compound, space group, case, functional, remark, result, lab value
Hf3ZrO8, P-42m, +1% biaxial (001) strain at constant perpendicular cell length, DFT (PBEsol), doubtful, hole conductivity effective mass (directional harmonic mean) 1.508 m₀, -
Sc3Y2GaN6, R3, -, PET-OMAD-S (machine-learned potential), -, volume per atom 14 Å³/atom, -
VO2(B), -, "ε_[100] = -1%, uniaxial", DFT (PBEsol), -, volume per atom 11 Å³/atom, unstrained VO2 (C2/m): volume = 11.42 Å³/atom (diffraction)
SrCaHf2O6, P4/mmm, -, DFT (PBEsol), -, average electron effective mass 0.48 m₀, -